{"formula": "monoclinic cobalt nickel boride CoNi3B2", "sg": "C2", "case": "(100) in-plane biaxial strain of -1.2%", "xc": "GGA-PBE", "V/N [Å^3/atom]": 9}
{"formula": "Bi3SbTe6", "case": "atomically thin sheet", "xc": "PW91", "VBM depth below vacuum [eV]": 5.2}
{"formula": "Mg4HfTiO8", "sg": "P2221", "case": "+1.6% biaxial strain in the (001) plane", "xc": "r2SCAN meta-GGA", "ΔE vs. the undeformed cell [meV/atom]": 3.561, "average in-plane stress (tensile positive) [GPa]": 3.339}
{"formula": "cubic ferrous oxide", "sg": "F-43m", "case": "in the FeN lattice", "xc": "GGA-PBE", "electronic density of states near the Fermi level (within about 0.2 eV) [states/eV per atom]": 1.054, "average band velocity magnitude at EF [10⁵ m/s]": 2.370, "highest spin moment of any atom [μ_B]": 3.303, "measured": "FeO (Fm-3m): ordered moment = 4.03 μB (for Fe, for the composition Fe₀.₉₉O, at 8 K, by neutron diffraction, on a powder)"}
{"formula": "Cd2SSe", "sg": "Cm", "xc": "HSE06@PBE", "calculated band gap [eV]": 1.7}
{"formula": "trigonal ordered Hf0.5Zr0.5Se2", "sg": "P-3m1", "case": "shear strain of +3.6% between the [1-100] and [11-20] directions", "xc": "PET-OMAD-S+D3(BJ) (machine-learned potential)", "ΔE vs. the undeformed cell [meV/atom]": 3.784, "shear stress τ [GPa]": 1.534}
{"formula": "zinc blende aluminium phosphide", "sg": "F-43m", "case": "-4.5% [110] uniaxial strain, lateral dimensions fixed", "xc": "GGA-PBEsol", "ΔE vs. the undeformed cell [meV/atom]": 21.55, "axial stress under uniaxial loading (tensile positive) [GPa]": -7.708}
{"formula": "monoclinic ordered In0.25Ga0.5Al0.25Sb0.5As0.5", "sg": "Cm", "case": "under 1 GPa pressure", "xc": "GGA-PBE", "a-axis lattice constant [Å]": 14.20, "cell parameter along the b axis [Å]": 4.285, "lattice parameter c [Å]": 7.402, "ρ [g/cm3]": 5.047, "mean nearest-neighbor separation [Å]": 2.550, "smallest first-neighbour distance of antimony [Å]": 2.644}
{"formula": "monoclinic ordered In0.25Ga0.25Al0.5Sb", "sg": "Cm", "xc": "GGA-PBEsol", "V/N [Å^3/atom]": 30}
{"formula": "Co4N", "sg": "P-43m", "xc": "GGA-PBE", "remark": "doubtful: it includes the strain energy of another functional's geometry", "E_form [eV/atom]": 0.3}
{"formula": "monoclinic AlGaO3", "sg": "C2/m", "case": "+1.6% [100] uniaxial strain", "xc": "GGA-PBEsol", "ΔE vs. the undeformed cell [meV/atom]": 1.305, "axial stress under uniaxial loading (tensile positive) [GPa]": 2.566}
{"formula": "tetragonal ordered PbHf0.5Ti0.5O3", "sg": "P4/mmm", "xc": "GGA-PBE", "hole conductivity effective mass (directional harmonic mean) [m₀]": 0.442}
{"formula": "CdMnTe2", "sg": "Cm", "xc": "GGA-PBE", "highest spin moment of any atom [μ_B]": 4.027}
{"formula": "cubic intermetallic NbZn2", "sg": "Fd-3m", "xc": "MACE-MPA-0 (machine-learned potential)", "Hill shear modulus [GPa]": 71.20, "VRH Young's modulus [GPa]": 184.1, "elastic constant C11 [GPa]": 254.0, "elastic constant C12 [GPa]": 95.18, "elastic constant C44 [GPa]": 66.19, "isotropic Poisson ratio (VRH)": 0.293}
{"formula": "orthorhombic ordered WS1.5Te0.5", "sg": "Imm2", "case": "(010) in-plane biaxial strain of +2.4%", "xc": "MACE-MPA-0+D3(BJ) (machine-learned potential)", "ΔE vs. the undeformed cell [meV/atom]": 15.03, "average in-plane stress (tensile positive) [GPa]": 4.994}
{"formula": "ZrGeTe", "sg": "P4/nmm", "xc": "MACE-MPA-0 (machine-learned potential)", "remark": "doubtful: it relaxed to a cell whose proportions differ from the given one's by over 8%", "elastic constant C44 [GPa]": 72.36, "isotropic Poisson ratio (VRH)": 0.198, "polycrystalline longitudinal elastic wave velocity vl [km s⁻¹]": 4.908, "isotropic aggregate VS [km s⁻¹]": 3.011, "Debye temperature (elastic) [K]": 355.2}
{"formula": "trigonal ordered Cd0.5Mg0.5Te", "sg": "P3m1", "xc": "GGA-PBEsol", "lowest zone-centre optic mode frequency (negative when imaginary) [cm^-1]": 31.36}
{"formula": "trigonal ordered WS0.5Se1.5", "sg": "P-3m1", "case": "P-3m1 chemical order, 5% hetero-pairs", "xc": "PBE+D3(BJ)", "V/N [Å^3/atom]": 19}
{"formula": "Hf3N2O3", "sg": "Cmcm", "case": "+2.25% uniaxial strain along [001], other dimensions held", "xc": "GGA-PBE", "calculated direct gap Eg,dir [eV]": 3.344}
{"formula": "cubic barium tin oxide", "case": "(110) in-plane biaxial strain of +2.4%", "xc": "GW (G0W0@PBE)", "calculated band gap [eV]": 0.8, "measured": "unstrained BaSnO3 (cubic perovskite, Pm-3m): band gap = 3.17 eV (single crystal, 5 K, optical absorption)"}
{"formula": "cubic barium titanium tin oxide Ba2TiSnO6", "sg": "Fm-3m", "case": "(110) in-plane biaxial strain of +0.75%", "xc": "PET-OMAD-S (machine-learned potential)", "ΔE vs. the undeformed cell [meV/atom]": 1.517, "average in-plane stress (tensile positive) [GPa]": 2.391}
{"formula": "cubic intermetallic AgCu2Ti", "sg": "F-43m", "xc": "GGA-PBE", "E_form [eV/atom]": 0.1}
{"formula": "hexagonal Zn2ScS3F", "sg": "P-6m2", "xc": "GGA-PBEsol", "remark": "doubtful", "CBM effective mass [m₀]": 0.53}
{"formula": "α-lead monoxide", "case": "(001) in-plane biaxial strain of +1.5%", "xc": "DFT-LDA", "lowest zone-centre optic mode frequency (negative when imaginary) [cm^-1]": 85.37}
{"formula": "rhombohedral Al7As4Sb3", "sg": "R3m", "xc": "HSE06 hybrid DFT", "calculated direct gap Eg,dir [eV]": 1.252}
{"formula": "orthorhombic V2GeO", "sg": "Cmmm", "xc": "GGA-PBE", "calculated band gap [eV]": 0.0}
{"formula": "hexagonal tungsten hafnium selenide WHfSe4", "sg": "P-6m2", "xc": "PBE+D3(BJ)", "ρ [g/cm3]": 8.574, "mean nearest-neighbor separation [Å]": 2.606, "a-axis lattice constant [Å]": 3.452, "lattice parameter c [Å]": 12.73, "⟨d⟩ from the Hf site to its 6 NNs [Å]": 2.642}
{"formula": "hexagonal niobium manganese silicide NbMnSi", "sg": "P-62m", "xc": "GGA-PBE", "V/N [Å^3/atom]": 14, "measured": "volume = 14.07 Å³/atom (diffraction)"}
{"formula": "monoclinic Zr2Ba2N3F3", "sg": "Cm", "case": "in the Ba2Ti2N3F3 lattice", "xc": "r2SCAN meta-GGA", "remark": "doubtful", "electronic density of states near the Fermi level (within about 0.2 eV) [states/eV per atom]": 0.141}
{"formula": "trigonal cadmium bismuth bromide Cd2BiBr", "sg": "P3m1", "xc": "SevenNet-0 (machine-learned potential)", "remark": "without LO-TO splitting", "highest Γ-point phonon frequency [cm^-1]": 153}
{"formula": "orthorhombic ordered Cd0.8Hg0.2Se", "sg": "Imm2", "xc": "DFT-LDA", "lowest zone-centre optic mode frequency (negative when imaginary) [cm^-1]": 20.80}
{"formula": "monoclinic indium gallium aluminum nitride In3Ga2AlN6", "sg": "Cm", "case": "+1% [001] uniaxial strain, lateral dimensions fixed", "xc": "DFT-LDA", "hole conductivity effective mass (directional harmonic mean) [m₀]": 0.248}